Calculated properties

We ran mBEEF on PtTe [P6$_{3}$/mmc] and found that its volume is 20.9 A^3/atom. In experiments on PtTe (P63/mmc), the volume is 19.93 Å³/atom (diffraction).

When Fe$_{5}$GaTi$_{4}$ [P4/mmm] is calculated with PET-OMat-S (machine-learned potential), the volume is 12.7 A^3/atom.

We ran DFT-LDA on At$_{2}$Sn [C2/m] and found that its volume is 40.8 A^3/atom.

When Au$_{5}$PdV$_{2}$ [I4/mmm] is calculated with DFT (PBEsol), the volume is 16.1 A^3/atom.

When Cu$_{4}$LaS$_{4}$Te$_{4}$Y$_{3}$ [P1] is calculated with r2SCAN meta-GGA, the volume is 22.2 A^3/atom.

When Au$_{2}$CuTi [P4/mmm] is calculated with r2SCAN meta-GGA, the volume is 15.7 A^3/atom.

We ran HSE06 hybrid DFT on Be2C [Fm-3m] and found that its volume is 6.7 A^3/atom. As measured, it has a volume of 6.77 Å³/atom (diffraction).

We ran MACE-MPA-0 (machine-learned potential) on AuGeRhSe$_{4}$ [Imma] and found that its volume is 22.3 A^3/atom.

When Sr2Ca2Mg2P2BiSb [Cm] is calculated with DFT (PBEsol), the volume is 28.2 A^3/atom.

We ran DFT (PBEsol) on KAs2 [C2/m] and found that its volume is 28.5 A^3/atom.

We ran SCAN+rVV10 on LaSiTi [P4/nmm] and found that its volume is 22.5 A^3/atom.

We ran r2SCAN meta-GGA on Rb2Li4Ac2BiSb3 [Cm] and found that its volume is 32.6 A^3/atom.

We ran SevenNet-l3i5 (machine-learned potential) on CoIrRhV [P2/m] and found that its volume is 13.1 A^3/atom.

We ran DFT (PBEsol) on GaMgZn$_{2}$ [P$\bar{1}$] and found that its volume is 16.4 A^3/atom.

When CaCdMg$_{2}$Te$_{4}$ [I4/mmm] is calculated with PET-MAD-S 1.6 (machine-learned potential), the volume is 28.6 A^3/atom.

When Ta5Pd [P4/mmm] is calculated with PET-OMAD-S (machine-learned potential), the volume is 17.2 A^3/atom.